First-principles data

With PBEsol, we obtain for orthorhombic AuSi (No. 71) a near-Fermi-level density of states (DOS, window half-width ≈ 0.2 eV) of 0.249 states/eV per atom and a mean magnitude of the group velocity on the Fermi surface of 7.476 10⁵ m/s.
With LAK, we obtain for AlB2-type CrB2 (P6/mmm) (+1.5% shear strain between [1-100] and [11-20]) a near-Fermi-level density of states (DOS, window half-width ≈ 0.2 eV) of 0.301 states/eV per atom, a mean magnitude of the group velocity on the Fermi surface of 4.352 10⁵ m/s, a spin polarization P close to the Fermi level of 55.11 %, a largest local magnetic moment (spin contribution) of 2.318 μB, an E_strained − E_unstrained of 1.532 meV/atom and a tangential stress of 4.035 GPa. In the lab, unstrained CrB2 (hexagonal C32 (AlB2-type), P6/mmm) shows an ordered moment of 0.5 μB (single crystal, for Cr, neutron scattering).
With PBEsol+U, we obtain for tetragonal GdAgGa2Al (No. 119) a near-Fermi-level density of states (DOS, window half-width ≈ 0.2 eV) of 0.217 states/eV per atom, a spin polarization P close to the Fermi level of 0.97 % and a largest local magnetic moment (spin contribution) of 6.929 μB.
Calculations on L12 CrNi3 (uniaxial [001] strain of +1%) with AM05 yield a near-Fermi-level density of states (DOS, window half-width ≈ 0.2 eV) of 1.130 states/eV per atom, a mean magnitude of the group velocity on the Fermi surface of 2.063 10⁵ m/s, a spin polarization P close to the Fermi level of 81.84 %, a largest local magnetic moment (spin contribution) of 2.055 μB, an E_strained − E_unstrained of 0.691 meV/atom and a σ (uniaxial, tension positive) of 2.081 GPa.
With LDA, we obtain for rhombohedral Cd2Fe3Si (No. 166) (biaxially strained by +2.4% in the (0001) plane) a near-Fermi-level density of states (DOS, window half-width ≈ 0.2 eV) of 0.824 states/eV per atom, a spin polarization P close to the Fermi level of -53.94 %, a largest local magnetic moment (spin contribution) of 1.804 μB and an average of the two in-plane principal stresses (tension taken as positive) of 6.207 GPa.
With r2SCAN, we obtain for D019 Ni3In (uniaxial [1-100] strain of -2.4%) a near-Fermi-level density of states (DOS, window half-width ≈ 0.2 eV) of 0.856 states/eV per atom, a spin polarization P close to the Fermi level of -60.72 %, a largest local magnetic moment (spin contribution) of 0.347 μB, an E_strained − E_unstrained of 3.986 meV/atom and a σ (uniaxial, tension positive) of -4.236 GPa.
Calculations on tetragonal TiLi (No. 129) with HSE06 (remark: doubtful) yield a near-Fermi-level density of states (DOS, window half-width ≈ 0.2 eV) of 0.654 states/eV per atom and a mean magnitude of the group velocity on the Fermi surface of 3.338 10⁵ m/s.
With PBEsol, we obtain for BaPdZn2Ga (Imm2) (at 2 GPa) a near-Fermi-level density of states (DOS, window half-width ≈ 0.2 eV) of 0.493 states/eV per atom.
Calculations on W4AlC2As (P-6m2) with LDA yield a near-Fermi-level density of states (DOS, window half-width ≈ 0.2 eV) of 0.584 states/eV per atom.
Calculations on CoPtAl5 (Cm) with PBEsol yield a near-Fermi-level density of states (DOS, window half-width ≈ 0.2 eV) of 0.407 states/eV per atom, a Voigt–Reuss–Hill shear modulus of 54.87 GPa, an aggregate Young's modulus Y (VRH) of 143.7 GPa, a VRH Poisson's ratio of 0.310, an aggregate compressional wave velocity VP of 5.538 km s⁻¹ and a speed of sound (shear waves, polycrystal) of 2.909 km s⁻¹.
With SCAN, we obtain for trigonal Ti4V2C3 (No. 157) a near-Fermi-level density of states (DOS, window half-width ≈ 0.2 eV) of 1.010 states/eV per atom.
With PBEsol, we obtain for cubic Sc2AlGa (No. 225) a near-Fermi-level density of states (DOS, window half-width ≈ 0.2 eV) of 0.407 states/eV per atom and a mean magnitude of the group velocity on the Fermi surface of 3.115 10⁵ m/s.